| Crystal | Symmetry | Theory | Remark | Calculated bandgap energy [eV] | measured |
|---|---|---|---|---|---|
| Ba2BeH6 | P3m1 | hybrid DFT (HSE06) | - | 3.32 | - |
| Li7Sn3Te3I7 | P4/mmm | r2SCAN+rVV10 | - | 0.37 | - |
| WSi4ON6 | P-6m2 | hybrid DFT (HSE06) | - | 2.69 | - |
| LiCrH2 | C2/m | DFT (r2SCAN) | - | 0.00 | - |
| Li2YBO4 | I-42m | DFT (r2SCAN) | - | 4.79 | - |
| double perovskite Ca2MgOsO6 | - | DFT (r2SCAN) | - | 0.00 | - |
| Cu2Ni3O5 | C2/c | DFT (r2SCAN) | - | 0.71 | - |
| Cs2SrCaBr6 | P21/c | hybrid DFT (HSE06) | - | 5.85 | - |
| NBT (NaBiTi2O6) | R3 | hybrid DFT (HSE06) | - | 3.98 | Bi0.5Na0.5TiO3 (rhombohedral perovskite, R3c): band gap = 3.3 eV |
| CaNb2O4 | Pmc21 | DFT (r2SCAN) | - | 1.52 | - |
| HfO2 | Pmn21 | hybrid DFT (HSE06) | - | 5.48 | HfO2 (phase not stated): band gap = 5.55 eV |
| BiCrSe3 | Pnma | r2SCAN+rVV10 | - | 0.74 | - |
| Pm3Ac2S4 | P-3m1 | r2SCAN+rVV10 | 4f levels left out | 0.00 | - |
| NaCa3FeO5 | C2/m | r2SCAN+U | - | 1.11 | - |
| MnOs | I41/amd | DFT (r2SCAN) | - | 0.00 | - |
| W4Co2Ni3Be3 | Amm2 | DFT (r2SCAN) | - | 0.00 | - |
| B-tantalum(V) oxide | - | hybrid DFT (HSE06) | - | 4.74 | Ta2O5 (phase not stated): band gap = 4.0 eV (approximate) |
| AgAuGa2O4 | R3m | hybrid DFT (HSE06) | - | 0.82 | - |
| K2MnPdCl6 | P21/m | r2SCAN+U | - | 1.15 | - |
| TlNbWO6 | Ima2 | hybrid DFT (HSE06) | - | 4.40 | - |
| hexagonal lithium potassium sulphate | - | r2SCAN0 | - | 8.40 | - |
| CsLuCd3Te5 | P3m1 | hybrid DFT (HSE06) | - | 1.89 | - |
| 1T-germanium diiodide | - | hybrid DFT (HSE06) | - | 2.60 | band gap = 2.59 eV (optical measurement) |
| CuGaSi2P4 | I-42m | hybrid DFT (HSE06) | - | 1.22 | - |
| CsInSn2Br6 | Pmc21 | hybrid DFT (HSE06) | - | 1.88 | - |
| Zr3Co3Ga3H2 | P-62m | DFT (r2SCAN) | - | 0.00 | - |
| LaMgBi | I4/mmm | r2SCAN+rVV10 | - | 0.00 | - |
| TiNi2Zn | Fm-3m | DFT (r2SCAN) | - | 0.00 | - |
| Ba2CoNbO6 | Fm-3m | DFT-PBEsol | - | 0.51 | - |
| ScZrB4 | P6/mmm | DFT (r2SCAN) | - | 0.00 | - |
| Mg3Au | P-3c1 | DFT (r2SCAN) | - | 0.00 | - |
| Li4Ti3O8 | F222 | r2SCAN+U | - | 2.56 | - |